Simulation summary

CHgN2 [P21/c], +1.2% uniaxial strain along [001]
functional: r2SCAN+rVV10
remark: without LO-TO splitting
highest optical phonon frequency at Γ: 2102 1/cm

Mg-Pb compound MgPb5 [P-62m]
functional: GGA-PBEsol
remark: without LO-TO splitting
highest optical phonon frequency at Γ: 123 1/cm

C3Lu2N6 [C2/m]
functional: r²SCAN
remark: without LO-TO splitting
highest optical phonon frequency at Γ: 2113 1/cm
experimental value: C3Lu2N6 (R-3c): highest zone-centre phonon 2080 cm⁻¹ (infrared)

V-Cu-Ga compound V2CuGa [P4/mmm]
functional: HISS
remark: without LO-TO splitting
highest optical phonon frequency at Γ: 320 1/cm

Zr2Pt2GaBi [I-42d]
functional: PET-OMat-S (machine-learned potential)
remark: without LO-TO splitting
highest optical phonon frequency at Γ: 220 1/cm

8H-CSi, +3% uniaxial strain along [0001]
functional: r²SCAN
remark: without LO-TO splitting
highest optical phonon frequency at Γ: 912 1/cm
experimental value: unstrained CSi (3-layer polytype, F-43m): highest zone-centre phonon 795 cm⁻¹ (Raman)

thallium lanthanum mercury bromide (TlLaHgBr6) [P312], at 1 GPa
functional: r²SCAN
remark: without LO-TO splitting
highest optical phonon frequency at Γ: 164 1/cm

Cu3Ir4Si2 [P-3m1]
functional: r²SCAN
remark: without LO-TO splitting
highest optical phonon frequency at Γ: 328 1/cm

Ti-Nb compound TiNb3 [P4/mmm]
functional: GGA-PBEsol
remark: without LO-TO splitting
highest optical phonon frequency at Γ: 227 1/cm

AsGaIn4Sb4 [Imm2]
functional: BEEF-vdW
remark: without LO-TO splitting
highest optical phonon frequency at Γ: 197 1/cm

AsBa2F2SbZn2 [P4mm], -0.5% uniaxial strain along [100]
functional: r²SCAN
remark: without LO-TO splitting
highest optical phonon frequency at Γ: 262 1/cm

Cu2GeP4Sn [I-4]
functional: MACE-MPA-0 (machine-learned potential)
remark: without LO-TO splitting
highest optical phonon frequency at Γ: 282 1/cm

HgO [P3221], +4.5% biaxial strain in the (11-20) plane, other dimensions held
functional: rVV10
remark: without LO-TO splitting
highest optical phonon frequency at Γ: 535 1/cm

CdMg3O2S2 [C2]
functional: r²SCAN
remark: without LO-TO splitting
highest optical phonon frequency at Γ: 526 1/cm

cubic GeMg2
functional: r²SCAN
remark: without LO-TO splitting
highest optical phonon frequency at Γ: 264 1/cm

Ti3Mo2Rh [P4/mmm]
functional: PET-OMAD-S (machine-learned potential)
remark: without LO-TO splitting
highest optical phonon frequency at Γ: 291 1/cm